Calculated properties

At the DFT (PBEsol) level, Zn₃SSeTe in Cm shows a bulk modulus B of 63 GPa. At the DFT (PBEsol) level, Ca2SnTe3 in P-3m1 shows a volume per atom of 31.5 Å3/atom. According to DFT-LDA, rhombohedral BaSrZnGe in R3m, No. 160 has a volume per atom of 32.1 Å3/atom. At the HSE06 hybrid DFT level, trigonal Cd$_3$Hg$_3$S$_4$Se$_2$ in P3m1, No. 156 shows a volume per atom of 27.0 Å3/atom. At the r2SCAN meta-GGA level, orthorhombic LaGeNO$_2$ in Imma, No. 74 shows a formation enthalpy of -2.06 eV atom⁻¹. At the HSE06@PBE level, B1 BaO shows a calculated direct band gap of 3.332 eV. As measured, it has a smallest direct gap of 3.98 eV (NaCl type, single crystal, 2 K, direct gap at X point). According to HSE12, orthorhombic Ca$_2$PdNiZn in Imm2, No. 44 (at 5 GPa) has a density of electronic states g(E) within roughly 0.2 eV on either side of the Fermi level of 0.312 states/eV per atom. According to DFT (PBEsol), monoclinic Pt$_2$GeSi in Cm, No. 8 has an electrical resistivity at 300 K of 8.3 micro-ohm cm. According to DFT (PBEsol), trigonal La$_3$Zr$_2$N$_4$ in P$\bar{3}$m1, No. 164 has a lowest zone-centre optic mode frequency (negative when imaginary) of 46.51 1/cm. According to DFT-LDA, rhombohedral SrGeF$_6$ in R$\bar{3}$, No. 148 (remark: doubtful) has a hole effective mass m$_h$* harmonically averaged over directions of 8.014 mₑ. According to r2SCAN meta-GGA, tetragonal NbMoPd in P4/nmm, No. 129 ((001) plane strained biaxially by +2%, remaining dimensions unchanged) has a density of electronic states g(E) within roughly 0.2 eV on either side of the Fermi level of 0.652 states/eV per atom, a strain energy of 19.53 meV atom⁻¹ and an average in-plane stress (tensile positive) of 9.246 GPa. According to SevenNet-0 (machine-learned potential), cubic BNbO$_4$ in F$\bar{4}$3m, No. 216 (+2% (001) biaxial strain) has a strain energy of 4.728 meV atom⁻¹ and an average in-plane stress (tensile positive) of 2.039 GPa. According to DFT (PBEsol), tetragonal Ni$_2$AuAl in P4/mmm, No. 123 has a lowest zone-centre optic mode frequency (negative when imaginary) of 126.4 1/cm, an ab-plane electron-phonon resistivity at 300 K of 23.85 micro-ohm cm, a phonon-induced electrical resistivity in the c direction at 300 K of 17.02 micro-ohm cm, an electron-phonon coupling parameter of 0.124 and a mean free path of electrons at 300 K of 14.35 nm. According to r2SCAN meta-GGA, cubic HfZrMoIr in F$\bar{4}$3m, No. 216 has a formation enthalpy of -0.60 eV atom⁻¹. According to DFT (PBEsol), Zr3AgAl3Si2 in P-62m has a density of electronic states g(E) within roughly 0.2 eV on either side of the Fermi level of 0.663 states/eV per atom, a Voigt–Reuss–Hill shear modulus of 53.40 GPa, a Young's modulus (Voigt–Reuss–Hill average) of 141.2 GPa, a single-crystal elastic constant C11 of 182.7 GPa, a single-crystal elastic constant C12 of 113.0 GPa and a single-crystal elastic constant C13 of 101.8 GPa. According to r2SCAN meta-GGA, orthorhombic SrZn$_2$GaGe in Imm2, No. 44 has a formation enthalpy of -0.42 eV atom⁻¹. According to DFT (PBEsol), orthorhombic BeCd$_2$O$_3$ in Imm2, No. 44 (-1.6% (001) biaxial strain) has a strain energy of 2.237 meV atom⁻¹ and an average in-plane stress (tensile positive) of -1.869 GPa. At the DFT (PBEsol) level, trigonal CaMg$_2$Sb$_2$ in P$\bar{3}$m1, No. 164 shows a volume per atom of 27.9 Å3/atom. Experimentally, CaMg2Sb2 (P-3m1) has a volume of 28.51 Å³/atom (diffraction). At the MACE-MPA-0 (machine-learned potential) level, tetragonal TiNb$_5$W$_2$Al$_4$ in I4mm, No. 107 (applied [110]–[001] shear of +2.4%) (remark: doubtful: the cells may differ in a second way, such as a distortion that only some of them made, so their differences needn't come from the stated change) shows a strain energy of -8.761 meV atom⁻¹. According to HSE06 hybrid DFT, triclinic Mo$_8$NbW in P$\bar{1}$, No. 2 has a volume per atom of 15.6 Å3/atom. At the DFT (PBEsol) level, HfV3Ru4 in P4/mmm shows a density of electronic states g(E) within roughly 0.2 eV on either side of the Fermi level of 1.189 states/eV per atom, a spin polarization around the Fermi energy of 40.07 %, a Voigt–Reuss–Hill shear modulus of 78.31 GPa, a Young's modulus (Voigt–Reuss–Hill average) of 212.1 GPa, a single-crystal elastic constant C11 of 354.1 GPa and a single-crystal elastic constant C12 of 188.6 GPa. At the HSE06 hybrid DFT level, hexagonal Rb$_4$Na$_2$PAs in P$\bar{6}$m2, No. 187 (fixed K$_4$Na$_2$PAs cell) shows a lowest zone-centre optic mode frequency (negative when imaginary) of 53.12 1/cm. According to HISS, rhombohedral BaIr$_2$Co in R3m, No. 160 has a calculated band gap of 0.00 eV. At the WC level, tetragonal SrPbN$_2$ in I$\bar{4}$2d, No. 122 (remark: without LO-TO splitting) shows a maximum zone-center phonon frequency (no LO-TO splitting) of 525 1/cm. At the DFT-LDA level, Hf2Ta2C3N in Pmmm shows a formation enthalpy of -1.11 eV atom⁻¹. At the DFT (PBEsol) level, YCo2Ag in P4/mmm (on the lattice of ScCo2Ag) shows a lowest zone-centre optic mode frequency (negative when imaginary) of 118.1 1/cm. At the HSE06 hybrid DFT level, triclinic Sn$_2$Pb$_3$GeTe$_6$ in P1, No. 1 shows a formation enthalpy of -0.32 eV atom⁻¹. According to MACE-MPA-0+D3(BJ) (machine-learned potential), tetragonal MgCdZn$_2$S$_4$ in I$\bar{4}$2m, No. 121 has a bulk modulus B of 69 GPa. At the SCAN level, wurtzite CdTe in P6$_3$mc, No. 186 (uniaxial ε_[0001] = +1%, ε$_⊥$ = 0) shows a strain energy of 0.683 meV atom⁻¹ and a σ (uniaxial, tension positive) of 0.765 GPa. At the r2SCAN+D3(BJ) level, tetragonal Cu$_2$InGaS$_4$ in I$\bar{4}$, No. 82 shows a calculated band gap of 0.81 eV. According to HSE06 hybrid DFT, orthorhombic LaZn$_2$AlGe in Imm2, No. 44 (remark: doubtful: it includes the strain energy of another functional's geometry) has a formation enthalpy of -0.52 eV atom⁻¹. At the MS-B86bl level, Sr2FeO2F2 in I4/mmm (remark: doubtful: it includes the strain energy of another functional's geometry) shows a formation enthalpy of -2.65 eV atom⁻¹.